Simulation summary

Crystal	Space group	Case	Method	Remark	Calculated energy band gap [eV]	experimental value
Hf₂Ni	#62	-	r²SCAN	-	0.00	Hf2Ni (C16, I4/mcm): band gap = 0 eV (a metal, no gap)
Ge₃Te₂Se	#8	-	HSE	-	0.73	-
Cs₂RbCl₃	#123	-	r2SCAN+rVV10	-	5.92	-
ordered Cd₀.₅Zn₀.₅S	#33	-	HSE	-	2.73	-
HfAuAl	F-43m	-	HSE	-	0.93	-
MgIn₂F₄	#139	-	DD-r2SCANH with spin-orbit coupling	-	4.06	-
CsPt₄Sb₂	#139	-	r2SCAN+rVV10	-	0.00	-
manganese(II) sulfate	#74	-	r²SCAN	-	3.51	-
Mg2Ni3F12	R-3	-	r2SCAN+U	-	1.28	-
Lu3CdN	Pm-3m	-	r²SCAN	-	0.00	-
barite-type strontium sulfate	-	-	GW (G0W0@r2SCAN)	-	9.64	-
LaAgSnSe₃	#156	-	r2SCAN+rVV10	-	1.43	-
CsSc(SO₄)₂	#147	-	an optimally tuned hybrid with spin-orbit coupling	-	9.25	-
KH₃C₂O₆	#148	-	r2SCAN+rVV10	-	5.79	-
chlorine cyanide	#59	-	HSE	-	7.27	-
aluminum monoselenide	#160	start: r²SCAN	GW (G0W0@r2SCAN)	-	2.41	-
TaNI	#59	-	r2SCAN+rVV10	-	0.00	-
V₉Ir₃Si₄	#115	-	r²SCAN	-	0.00	-
CrBrCl	#31	-	r2SCAN+rVV10	-	1.30	-
Cs₂SnGeI₆	#225	-	r2SCAN+rVV10	-	0.38	Cs2SnGeI6 (alloy, R3m): band gap = 1.5 eV (film, optical absorption)
Be₄BO₄N	#36	-	GGA-PBE	-	6.73	-
Sr₃NiInO₆	#167	-	r²SCAN	-	0.00	-
NaCrON	#24	-	r2SCAN+rVV10	-	0.00	-
NbTeI	#12	-	HSE	-	0.00	-
caesium oxide	#227	-	r2SCAN+rVV10	-	1.50	Cs2O (R-3m): band gap = 2.0 eV
CaVO₃	#99	-	r2SCAN+U	-	0.72	-
RaCuO₂I	#63	-	HSE	-	1.60	-
Na₂VS₂F	#164	-	r²SCAN	-	0.27	-
Na₂SrTa₂O₇	#139	-	r2SCANh	-	3.45	-
Na₂DyInSe₄	#166	-	HSE	4f levels left out	2.15	-
AlZr₃S₆	#150	-	r2SCAN+rVV10	-	0.00	-
cobalt tetrafluoride	#43	-	r2SCAN+U	-	1.31	-